DFT results

With DFT-r2SCAN, we obtain for half-Heusler ScNiBi (F-43m) an arithmetic mean of the Voigt and Reuss shear moduli of 60.12 GPa, an isotropic Young's modulus in the Voigt–Reuss–Hill (VRH) scheme of 149.8 GPa, a C11 of 185.8 GPa, a C12 of 54.62 GPa and a C44 of 56.72 GPa.
Calculations on Hg5S4Te (I-4m2) with PET-MAD-S 1.6 (machine-learned potential) yield an arithmetic mean of the Voigt and Reuss shear moduli of 13.07 GPa, an isotropic Young's modulus in the Voigt–Reuss–Hill (VRH) scheme of 36.10 GPa, a C11 of 75.93 GPa, a C12 of 31.27 GPa, a C13 of 45.75 GPa and a C33 of 57.28 GPa.
With PET-OMat-S+D3(BJ) (machine-learned potential), we obtain for In4Se3S (P3m1) an arithmetic mean of the Voigt and Reuss shear moduli of 10.83 GPa, an isotropic Young's modulus in the Voigt–Reuss–Hill (VRH) scheme of 28.65 GPa, a C11 of 59.72 GPa, a C12 of 20.23 GPa, a C13 of 12.81 GPa and a C33 of 38.88 GPa.
With PET-OMAD-S (machine-learned potential), we obtain for WSe3 (tungsten selenide) (Pm-3m) an arithmetic mean of the Voigt and Reuss shear moduli of 29.46 GPa, an isotropic Young's modulus in the Voigt–Reuss–Hill (VRH) scheme of 79.19 GPa, a C11 of 187.3 GPa, a C12 of 33.40 GPa and a C44 of 13.44 GPa.
Calculations on GaScO3 (gallium scandium oxide) (R3) with MACE-MPA-0 (machine-learned potential) yield an arithmetic mean of the Voigt and Reuss shear moduli of 72.06 GPa, an isotropic Young's modulus in the Voigt–Reuss–Hill (VRH) scheme of 184.8 GPa, a C11 of 296.3 GPa, a C12 of 113.2 GPa, a C13 of 66.04 GPa and a C33 of 216.0 GPa.
Calculations on LaAlGe (I41md) with SevenNet-l3i5 (machine-learned potential) yield an arithmetic mean of the Voigt and Reuss shear moduli of 34.34 GPa, an isotropic Young's modulus in the Voigt–Reuss–Hill (VRH) scheme of 89.64 GPa, a C11 of 111.4 GPa, a C12 of 53.66 GPa, a C13 of 57.95 GPa and a C33 of 131.4 GPa.
With PET-OMAD-S (machine-learned potential), we obtain for Al2PAs (R3m) an arithmetic mean of the Voigt and Reuss shear moduli of 38.91 GPa, an isotropic Young's modulus in the Voigt–Reuss–Hill (VRH) scheme of 99.68 GPa, a C11 of 136.5 GPa, a C12 of 50.92 GPa, a C13 of 41.23 GPa and a C33 of 142.4 GPa.
Calculations on SnSi3C4 (P3m1) with PET-OMat-S (machine-learned potential) yield an arithmetic mean of the Voigt and Reuss shear moduli of 141.0 GPa, an isotropic Young's modulus in the Voigt–Reuss–Hill (VRH) scheme of 333.3 GPa, a C11 of 366.3 GPa, a C12 of 82.39 GPa, a C13 of 58.29 GPa and a C33 of 443.2 GPa.
Calculations on HfTe2 (hafnium telluride) (Pa-3) with optB88-vdW yield an arithmetic mean of the Voigt and Reuss shear moduli of 26.46 GPa, an isotropic Young's modulus in the Voigt–Reuss–Hill (VRH) scheme of 70.46 GPa, an energy relative to the 1T phase of 308.0 meV per atom, a polycrystalline Poisson's ratio ν (Hill average) of 0.331, a polycrystalline longitudinal sound velocity of 3.626 km s⁻¹ and a shear sound speed (polycrystalline) of 1.821 km s⁻¹.
When K (bcc, Im-3m) is measured, the shear modulus is 1.27 GPa (90 K) and the Poisson's ratio is 0.35. When K (phase not stated) is measured, the Young's modulus is 3.53 GPa (83 K). With PET-OMAD-S (machine-learned potential), we obtain for fcc K an arithmetic mean of the Voigt and Reuss shear moduli of 1.09 GPa, an isotropic Young's modulus in the Voigt–Reuss–Hill (VRH) scheme of 2.95 GPa, an energy relative to the body-centred cubic (bcc) structure of -1.24 meV per atom and a polycrystalline Poisson's ratio ν (Hill average) of 0.346.
Calculations on In2CS (R-3m) with PET-MAD-S 1.6 (machine-learned potential) yield an arithmetic mean of the Voigt and Reuss shear moduli of 57.77 GPa, an isotropic Young's modulus in the Voigt–Reuss–Hill (VRH) scheme of 146.4 GPa, a C11 of 195.6 GPa, a C12 of 56.81 GPa, a C13 of 56.84 GPa and a C33 of 208.8 GPa.
With DFT-PBE, we obtain for MgZnGa4O8 (magnesium zinc gallium oxide) (F-43m) (lattice parameters set to MgZnAl4O8 values) an arithmetic mean of the Voigt and Reuss shear moduli of 76.40 GPa, an isotropic Young's modulus in the Voigt–Reuss–Hill (VRH) scheme of 208.5 GPa, a C11 of 312.8 GPa, a C12 of 227.3 GPa and a C44 of 112.7 GPa.
Calculations on antifluorite Li2S (Fm-3m) with PET-OMat-S+D3(BJ) (machine-learned potential) yield an arithmetic mean of the Voigt and Reuss shear moduli of 36.42 GPa, an isotropic Young's modulus in the Voigt–Reuss–Hill (VRH) scheme of 86.75 GPa, a C11 of 92.36 GPa, a C12 of 24.00 GPa, a C44 of 37.99 GPa and a polycrystalline Poisson's ratio ν (Hill average) of 0.191.
With PET-MAD-S 1.6 (machine-learned potential), we obtain for TiHfSe4 (Imma) an arithmetic mean of the Voigt and Reuss shear moduli of 28.56 GPa, an isotropic Young's modulus in the Voigt–Reuss–Hill (VRH) scheme of 70.51 GPa, a polycrystalline Poisson's ratio ν (Hill average) of 0.234, a polycrystalline longitudinal sound velocity of 3.627 km s⁻¹, a shear sound speed (polycrystalline) of 2.136 km s⁻¹ and a Debye temperature Θ_D from the average sound velocity of 244.4 K.
Measurements on TiAl3 (I4/mmm) find a shear modulus of 93 GPa (tI8, polycrystal, average of single-crystal constants), a Young's modulus of 215.7 GPa (tI8, polycrystal, average of single-crystal constants), a C11 of 217.7 GPa (tetragonal, single crystal), a C12 of 57.7 GPa (tetragonal, single crystal), a C13 of 45.5 GPa (tetragonal, single crystal) and a C33 of 217.5 GPa (tetragonal, single crystal). With PET-MAD-S 1.6 (machine-learned potential), we obtain for D022 TiAl3 (I4/mmm) an arithmetic mean of the Voigt and Reuss shear moduli of 87.22 GPa, an isotropic Young's modulus in the Voigt–Reuss–Hill (VRH) scheme of 201.8 GPa, a C11 of 179.1 GPa, a C12 of 77.74 GPa, a C13 of 42.14 GPa and a C33 of 200.9 GPa.
When ZnSe (F-43m) is measured, the shear modulus is 28.5 GPa (polycrystal) and the Young's modulus is 70.3 GPa. With DFT (LDA), we obtain for wurtzite ZnSe (P6_3mc) an arithmetic mean of the Voigt and Reuss shear moduli of 28.04 GPa, an isotropic Young's modulus in the Voigt–Reuss–Hill (VRH) scheme of 74.01 GPa, a C11 of 107.7 GPa, a C12 of 53.92 GPa and a C13 of 41.30 GPa.
When GaAs (F-43m) is measured, the shear modulus is 46.6 GPa and the Young's modulus is 119 GPa (single crystal). Calculations on WZ GaAs with GFN1-xTB (tight binding) yield an arithmetic mean of the Voigt and Reuss shear moduli of 29.24 GPa, an isotropic Young's modulus in the Voigt–Reuss–Hill (VRH) scheme of 74.43 GPa, a C11 of 97.29 GPa, a C12 of 36.99 GPa, a C13 of 26.51 GPa and a C33 of 117.2 GPa.
Calculations on Ga2AlAs3 (gallium aluminum arsenide) (Cm) with GFN1-xTB (tight binding) yield an arithmetic mean of the Voigt and Reuss shear moduli of 27.78 GPa, an isotropic Young's modulus in the Voigt–Reuss–Hill (VRH) scheme of 71.93 GPa, a maximum phonon frequency at Γ (simulation cell) of 320.6 cm-1 and an energy relative to the ordered Imm2 structure of 2.591 meV per atom.
With PET-OMat-S (machine-learned potential), we obtain for RuNbO4 (ruthenium niobium oxide) (Cmmm) an arithmetic mean of the Voigt and Reuss shear moduli of 78.16 GPa, an isotropic Young's modulus in the Voigt–Reuss–Hill (VRH) scheme of 209.2 GPa, a polycrystalline Poisson's ratio ν (Hill average) of 0.338, a polycrystalline longitudinal sound velocity of 7.189 km s⁻¹, a shear sound speed (polycrystalline) of 3.556 km s⁻¹ and a Debye temperature Θ_D from the average sound velocity of 525.7 K.
Calculations on Au4AlGa3O8 (P-3m1) with MACE-MPA-0 (machine-learned potential) yield an arithmetic mean of the Voigt and Reuss shear moduli of 53.54 GPa, an isotropic Young's modulus in the Voigt–Reuss–Hill (VRH) scheme of 142.6 GPa, a C11 of 202.4 GPa, a C12 of 88.45 GPa, a C13 of 88.70 GPa and a C33 of 376.7 GPa.
Calculations on Li3SbTe3S (R3m) with DFT-PBEsol yield an arithmetic mean of the Voigt and Reuss shear moduli of 3.69 GPa, an isotropic Young's modulus in the Voigt–Reuss–Hill (VRH) scheme of 9.28 GPa, a C11 of 10.06 GPa, a C12 of 3.29 GPa and a C13 of 4.84 GPa.
When Sn (Fd-3m) is measured, the C11 is 69 GPa (cubic, single crystal), the C12 is 29 GPa (diamond) and the C44 is 36.2 GPa (gray tin). When Sn (I41/amd) is measured, the Poisson's ratio is 0.342. When Sn (tetragonal (white tin), I41/amd) is measured, the Young's modulus is 53 GPa. When Sn (tetragonal, I41/amd) is measured, the shear modulus is 18.4 GPa. Calculations on α-Sn with rev-vdW-DF2 yield an arithmetic mean of the Voigt and Reuss shear moduli of 19.82 GPa, an isotropic Young's modulus in the Voigt–Reuss–Hill (VRH) scheme of 49.65 GPa, a C11 of 52.07 GPa, a C12 of 24.16 GPa, a C44 of 25.07 GPa and a polycrystalline Poisson's ratio ν (Hill average) of 0.253.
Calculations on CuAu-ordered Ga2PAs (P-4m2) (on the lattice of Al2PAs) with DFT-PBEsol yield an arithmetic mean of the Voigt and Reuss shear moduli of 47.39 GPa, an isotropic Young's modulus in the Voigt–Reuss–Hill (VRH) scheme of 116.5 GPa, a C11 of 143.9 GPa, a C12 of 22.83 GPa and a C13 of 49.35 GPa.
Calculations on Mg2ZrGeO6 (R3) with MACE-MPA-0 (machine-learned potential) yield an arithmetic mean of the Voigt and Reuss shear moduli of 75.81 GPa, an isotropic Young's modulus in the Voigt–Reuss–Hill (VRH) scheme of 191.9 GPa, a C11 of 284.0 GPa, a C12 of 119.0 GPa, a C13 of 67.31 GPa and a C33 of 193.6 GPa.
Calculations on L12 MnZn3 (Pm-3m) (on the lattice of VZn3) with DFT-PBE (remark: doubtful) yield an arithmetic mean of the Voigt and Reuss shear moduli of 45.71 GPa, an isotropic Young's modulus in the Voigt–Reuss–Hill (VRH) scheme of 116.8 GPa, a C11 of 121.5 GPa, a C12 of 70.55 GPa, a C44 of 67.56 GPa and a polycrystalline Poisson's ratio ν (Hill average) of 0.278.
Calculations on Ba2AlTaO6 (barium aluminum tantalum oxide) (Fm-3m) with DFT-PBEsol yield an arithmetic mean of the Voigt and Reuss shear moduli of 105.5 GPa, an isotropic Young's modulus in the Voigt–Reuss–Hill (VRH) scheme of 263.7 GPa, a polycrystalline Poisson's ratio ν (Hill average) of 0.249, a polycrystalline longitudinal sound velocity of 6.445 km s⁻¹ and a shear sound speed (polycrystalline) of 3.725 km s⁻¹.
When AlSb (F-43m) is measured, the shear modulus is 31.9 GPa. When AlSb (zincblende, F-43m) is measured, the Young's modulus is 79.4 GPa (isotropic polycrystal average). With DFT-PBEsol, we obtain for wurtzite AlSb (P63mc) an arithmetic mean of the Voigt and Reuss shear moduli of 28.38 GPa, an isotropic Young's modulus in the Voigt–Reuss–Hill (VRH) scheme of 72.44 GPa, a C11 of 95.81 GPa, a C12 of 37.24 GPa and a C13 of 27.15 GPa.
Calculations on TiTaNb2Co8 intermetallic (P3m1) with SevenNet-0 (machine-learned potential) yield an arithmetic mean of the Voigt and Reuss shear moduli of 48.37 GPa, an isotropic Young's modulus in the Voigt–Reuss–Hill (VRH) scheme of 135.0 GPa, a C11 of 297.5 GPa, a C12 of 182.8 GPa, a C13 of 169.0 GPa and a C33 of 297.7 GPa.
With DFT-PBEsol, we obtain for ferroselite (FeSe2) an arithmetic mean of the Voigt and Reuss shear moduli of 102.8 GPa, an isotropic Young's modulus in the Voigt–Reuss–Hill (VRH) scheme of 247.5 GPa, a polycrystalline Poisson's ratio ν (Hill average) of 0.203, a polycrystalline longitudinal sound velocity of 6.095 km s⁻¹ and a shear sound speed (polycrystalline) of 3.719 km s⁻¹.
Calculations on Bi3Sb (bismuth antimonide) (Pm) with PET-OMat-S (machine-learned potential) yield an arithmetic mean of the Voigt and Reuss shear moduli of 14.22 GPa, an isotropic Young's modulus in the Voigt–Reuss–Hill (VRH) scheme of 38.78 GPa, a polycrystalline Poisson's ratio ν (Hill average) of 0.364, a polycrystalline longitudinal sound velocity of 2.760 km s⁻¹, a shear sound speed (polycrystalline) of 1.276 km s⁻¹ and a Debye temperature Θ_D from the average sound velocity of 130.1 K.
With DFT-PBEsol, we obtain for AlB2N3 (Cmc2_1) an arithmetic mean of the Voigt and Reuss shear moduli of 212.6 GPa, an isotropic Young's modulus in the Voigt–Reuss–Hill (VRH) scheme of 513.1 GPa, a polycrystalline Poisson's ratio ν (Hill average) of 0.207, a theoretical Vickers hardness (H_v, empirical model) of 32.10 GPa and a polycrystalline longitudinal sound velocity of 12.84 km s⁻¹.
With rigid-ion Morse (force field), we obtain for ZnSiO3 (R32) an arithmetic mean of the Voigt and Reuss shear moduli of 73.44 GPa, an isotropic Young's modulus in the Voigt–Reuss–Hill (VRH) scheme of 198.2 GPa, a C11 of 344.5 GPa, a C12 of 187.5 GPa, a C13 of 110.2 GPa and a C33 of 472.9 GPa.